DFT results

r²SCAN predicts that AlC2P (I-42d) (temperature: 300, grain: 20) has a κph ∥ c (300 K, BTE, r2SCAN) of 225.62 W/mK. r²SCAN predicts that AuAlO2 (R-3m) (temperature: 300) has a κph ∥ c (300 K, BTE, r2SCAN) of 34.48 W/mK. r²SCAN predicts that LiBO2 (Pna21) (temperature: 300) has a κph ∥ c (300 K, BTE, r2SCAN) of 38.24 W/mK. r²SCAN gives gamma-LaB3O6 (temperature: 300) a κph ∥ c (300 K, BTE, r2SCAN) of 9.47 W/mK. r²SCAN predicts that MoO3 (R3) (temperature: 300) has a κph ∥ c (300 K, BTE, r2SCAN) of 4.06 W/mK. r²SCAN gives IrPS (P2_13) (temperature: 300) a κph ∥ c (300 K, BTE, r2SCAN) of 50.62 W/mK. r²SCAN gives ZnSb2 (P4_12_12) (temperature: 300) a κph ∥ c (300 K, BTE, r2SCAN) of 5.12 W/mK. r2SCAN+rVV10 gives GeAsTe3 (R-3) (temperature: 300) a κph ∥ c (300 K, BTE, r2SCAN) of 0.58 W/mK. r²SCAN predicts that pyrochlore Y2Ge2O7 (Fd-3m) (temperature: 300) has a κph ∥ c (300 K, BTE, r2SCAN) of 7.79 W/mK. r²SCAN predicts that LiAgCdSnSe4 (I-4) (temperature: 300) has a κph ∥ c (300 K, BTE, r2SCAN) of 1.48 W/mK. r²SCAN gives Al2MgO4 spinel (temperature: 300) a κph ∥ c (300 K, BTE, r2SCAN) of 35.69 W/mK. Measurements on it find a thermal conductivity of 15 W/(m K) (ceramic). r2SCAN+rVV10 gives GaAlGe4As2 (R3m) (temperature: 300) a κph ∥ c (300 K, BTE, r2SCAN) of 27.40 W/mK. r2SCAN+rVV10 gives Pd5P8S2 (P21/c) (temperature: 300) a κph ∥ c (300 K, BTE, r2SCAN) of 31.62 W/mK. r²SCAN gives CaTiB2O6 (R-3) (temperature: 300) a κph ∥ c (300 K, BTE, r2SCAN) of 6.37 W/mK. r²SCAN predicts that cubic Mg2Ge (temperature: 300) has a κph ∥ c (300 K, BTE, r2SCAN) of 10.22 W/mK. When it is measured, the thermal conductivity is 0.1 W/(cm K) (298 K, modulated Angström method). r2SCAN+rVV10 predicts that chalcopyrite InAgS2 (temperature: 300) has a κph ∥ c (300 K, BTE, r2SCAN) of 0.71 W/mK. r2SCAN+rVV10 gives BeSO4 (I-4) (temperature: 300) a κph ∥ c (300 K, BTE, r2SCAN) of 17.62 W/mK. r²SCAN predicts that Ba2SiSb4 (I-42d) (temperature: 300) has a κph ∥ c (300 K, BTE, r2SCAN) of 0.55 W/mK. r²SCAN predicts that ZnB2O4 (I-4) (temperature: 300) has a κph ∥ c (300 K, BTE, r2SCAN) of 29.08 W/mK and a ratio of lattice thermal conductivity to coefficient of linear thermal expansion at room temperature (r2SCAN) of 7.19 MW/m. r²SCAN predicts that RuSb2Te (P21/c) (temperature: 300, grain: 50) has a κph ∥ c (300 K, BTE, r2SCAN) of 10.33 W/mK and a fraction of bulk lattice thermal conductivity retained at a grain size of 50 nm at room temperature (r2SCAN) of 32 %. Experiment gives RuSb2Te (alloy, Im-3) a thermal conductivity of 2.8 W/(m K) (295 K, less the electrons' part, measured total less Wiedemann-Franz part). r²SCAN predicts that ThPd6O8 (Fm-3m) (temperature: 300) has a κph ∥ c (300 K, BTE, r2SCAN) of 32.92 W/mK and a lattice thermal conductivity enhancement on isotopic purification at room temperature (r2SCAN) of 11.2 %. r²SCAN predicts that AlAgGeSe4 (I-4) (temperature: 300) has a κph ∥ c (300 K, BTE, r2SCAN) of 2.10 W/mK. r²SCAN predicts that ThBi2La3HO3 (Pmm2) (temperature: 300) has a κph ∥ c (300 K, BTE, r2SCAN) of 2.20 W/mK. r²SCAN gives SnGa2ZnN4 (I-42m) (temperature: 300) a κph ∥ c (300 K, BTE, r2SCAN) of 74.33 W/mK.